First-principles data

AgMgP (No. 129) by GGA-PBEsol => shear modulus (Hill average) 36.45 GPa, Young's modulus (Hill average) 96.12 GPa, elastic constant C11 139.6 GPa, elastic constant C12 45.16 GPa, elastic constant C13 71.94 GPa, elastic constant C33 142.6 GPa
Ag2CaSe2 (No. 164) by vdW-DF-C09 => lowest optical phonon at the zone centre (negative if imaginary) 70.93 cm⁻¹
RbCu3Se2 (P-3m1) by GGA-PBEsol => electron effective mass 0.43 electron masses
AlC2Nb4Ti (No. 187) by HSE06 hybrid DFT => density of states within about 0.2 eV of the Fermi level 0.560 states/eV per atom
NiTi2 (No. 139) by MVS => density of states within about 0.2 eV of the Fermi level 0.711 states/eV per atom, mean Fermi velocity 3.642 10⁵ m/s
Co2AlSi (Fm-3m), +1.6% biaxial strain in the (110) plane, other dimensions held by DFT-LDA => density of states within about 0.2 eV of the Fermi level 0.580 states/eV per atom, mean Fermi velocity 3.492 10⁵ m/s, spin polarisation near the Fermi level 3.52 %, largest spin moment on one atom 0.484 μB, energy relative to the unstrained cell 8.594 meV/atom, mean in-plane stress, positive in tension 8.000 GPa
Se (P3121), +1.5% shear strain between [11-20] and [0001] by rev-vdW-DF2 (remark: doubtful: the differences between the cells may be largely numerical noise or rounding) => mean lattice thermal conductivity at 300 K 2.740 W/(m K), lattice thermal conductivity across the c axis at 300 K 1.691 W/(m K), lattice thermal conductivity along the c axis at 300 K 4.838 W/(m K), mean lattice thermal conductivity at 300 K with a single isotope of each element 2.792 W/(m K); vs experiment: unstrained Se (P3121): thermal conductivity 4.52 W/(m K) (along c, 300 K, compiled reference value); unstrained Se (gray (trigonal), P3121): thermal conductivity 1.31 W/(m K) (in the basal plane, 298 K); unstrained Se (hexagonal, P3121): thermal conductivity 0.02 W/(cm K), or 2 W/(m K) (300 K)
FeW3 (No. 65) by HSE06 hybrid DFT => magnetic moment 0.6 μB per atom
Pb4SnSTe4 (R-3m) by HSE06 hybrid DFT => calculated band gap 0.6 eV
AlNbO4 (No. 13) by GGA-PBEsol (remark: without LO-TO splitting) => highest zone-center phonon 831 cm⁻¹
MoN6TiZr4 (No. 156) by GGA-PBEsol (remark: without LO-TO splitting) => highest zone-center phonon 549 cm⁻¹
Nb2Mo3Si (Cmmm) by PET-OMat-S (machine-learned potential) => formation energy -0.1 eV per atom
MgCuF4 (P21/c) by r2SCAN meta-GGA => lowest optical phonon at the zone centre (negative if imaginary) 76.19 cm⁻¹
Mg2Pb2SSe3 (No. 156) by DFT-LDA => calculated smallest direct gap 1.638 eV
Ge2Sn (No. 141) by PET-OMat-S (machine-learned potential) => volume 28 Å³ per atom
HfO8Sn3 (No. 47) by r2SCAN meta-GGA => bulk modulus 214 GPa